Computed values

At the HSE06 hybrid DFT level, α-germanium(II) selenide shows a computed smallest direct band-gap energy Eg,dir of 0.33 eV. When GeSe (Pnma) is measured, the smallest direct gap is 1.21 eV (orthorhombic layered, 300 K, photoreflectance).
According to HSE06 hybrid DFT, alpha-Hg3S2Cl2 (I2_13) has a computed smallest direct band-gap energy Eg,dir of 3.15 eV. In experiments on Hg3S2Cl2 (I213), the optical gap is 3.2 eV.
According to r2SCAN+rVV10, rhombohedral Na2HfO6H6 (R-3) has a computed smallest direct band-gap energy Eg,dir of 5.34 eV.
At the HSE06 hybrid DFT level, orthorhombic ScOF (scandium oxide fluoride) (Pmmn) shows a computed smallest direct band-gap energy Eg,dir of 6.56 eV.
At the HSE06 hybrid DFT level, trigonal Ti4Cd3S8Cl6 (P-3) shows a computed smallest direct band-gap energy Eg,dir of 0.75 eV.
According to HSE06 hybrid DFT, orthorhombic BiAgBr4 (Imma) has a computed smallest direct band-gap energy Eg,dir of 2.54 eV.
According to HSE06 hybrid DFT, trigonal MgGe2As2S2 (P-3m1) has a computed smallest direct band-gap energy Eg,dir of 1.84 eV.
At the HSE06+D3 level, rhombohedral Bi3Te4I (R3m) shows a computed smallest direct band-gap energy Eg,dir of 0.92 eV, a theoretical density of 7.78 g/cm3 and an E_hull (compound itself excluded from the hull) of 3 meV/atom.
At the HSE06 hybrid DFT level, tetragonal ThCeN2Te (P4/nmm) shows a computed smallest direct band-gap energy Eg,dir of 1.44 eV.
At the HSE06 hybrid DFT level, tetragonal HfH2Br2 (P-4m2) shows a computed smallest direct band-gap energy Eg,dir of 3.81 eV.
According to HSE06 hybrid DFT, tetragonal TiAg2BaS4 (I-42m) has a computed smallest direct band-gap energy Eg,dir of 1.43 eV.
At the r2SCANh level, In3AsSe3 (Pmm2) shows a computed smallest direct band-gap energy Eg,dir of 1.09 eV and a theoretical density of 5.21 g/cm3.
According to HSE06 hybrid DFT, hexagonal Nb3SbS6 (P6_3/mcm) has a computed smallest direct band-gap energy Eg,dir of 0.75 eV.
According to HSE06 hybrid DFT, scheelite-type lutetium orthoarsenate has a computed smallest direct band-gap energy Eg,dir of 5.87 eV.
According to HSE06 hybrid DFT, cubic PbNaCsF6 (F-43m) has a computed smallest direct band-gap energy Eg,dir of 5.73 eV.
At the HSE06 hybrid DFT level, rhombohedral Sn3PO4F3 (R3) shows a computed smallest direct band-gap energy Eg,dir of 4.92 eV. Experiment gives Sn3PO4F3 (R3) an optical gap of 4.31 eV (at room temperature, by diffuse reflectance, on a powder).